Simulation summary

formula & space group & functional & remark & net moment [μB per atom] & experimental value \\
\hline
Ti$_{2}$Ni$_{4}$AlGe & P4/mmm, #123 & r²SCAN & - & 0.00 & - \\
Y$_{5}$Ni$_{6}$ & Cmmm, #65 & r²SCAN & - & 0.00 & - \\
Y$_{2}$Cu$_{2}$O$_{5}$ & Pnma, #62 & r²SCAN+U & - & 0.00 & - \\
CdFe$_{15}$TiGe$_{7}$O$_{32}$ & Cm, #8 & r²SCAN+U & - & 0.00 & - \\
Cu$_{2}$Te (dicopper telluride) & C2/m, #12 & r²SCAN & - & 0.00 & - \\
AgAlF$_{6}$ & C2/m, #12 & r²SCAN+rVV10 & - & 0.00 & - \\
Ni3In2Ge & P6/mmm & r²SCAN & the magnetic order is undecided & 0.08 & - \\
Rb$_{4}$MgMoN$_{4}$ & I222, #23 & r²SCAN & - & 0.00 & - \\
BaMgBeAl$_{2}$N$_{4}$ & I4/m, #87 & r²SCAN & - & 0.00 & - \\
SnSO$_{4}$ (tin(II) sulfate) & Pnma, #62 & r²SCAN+rVV10 & - & 0.00 & - \\
CsTi$_{3}$O$_{6}$ & Immm, #71 & r²SCAN+rVV10 & the magnetic order is undecided & 0.10 & - \\
BaSc$_{35}$As$_{25}$S$_{10}$ & Pmmm, #47 & r²SCAN & - & 0.00 & - \\
TiSnO$_{4}$ & Cmmm, #65 & HSE06 & - & 0.00 & - \\
Nb$_{6}$O & C2/m, #12 & r²SCAN & - & 0.00 & - \\
Nb$_{5}$Bi$_{2}$ & I4/mmm, #139 & r²SCAN & - & 0.00 & - \\
Ba$_{6}$SrNi$_{2}$W$_{3}$O$_{18}$ & P$\bar{3}$m1, #164 & r²SCAN & - & 0.00 & - \\
Ho$_{6}$Ni$_{13}$Ga$_{3}$ & P$\bar{3}$m1, #164 & r²SCAN & 4f moments left out & 0.00 & - \\
ilmenite nickel titanium trioxide & R$\bar{3}$, #148 & r²SCAN & - & 0.00 & saturation moment per atom = 0.446 μB (in a saturating field, 1.5 K, pulsed-field magnetisation) \\
GaSbTe$_{2}$ & Pnma, #62 & r²SCAN+rVV10 & - & 0.00 & - \\
Sc$_{2}$NiGe$_{6}$ & Cmmm, #65 & r²SCAN & - & 0.00 & - \\
Cs$_{4}$Ge$_{11}$Si$_{12}$ & Pm$\bar{3}$n, #223 & r²SCAN+rVV10 & - & 0.00 & - \\
CsV$_{6}$Sn$_{2}$Sb$_{4}$ & C2/m, #12 & r²SCAN+rVV10 & - & 0.00 & - \\
TlSrBr2Cl & Cmcm & r²SCAN+rVV10 & - & 0.00 & - \\
Bi2OS2 & Cmcm & r²SCAN+D4 & - & 0.00 & - \\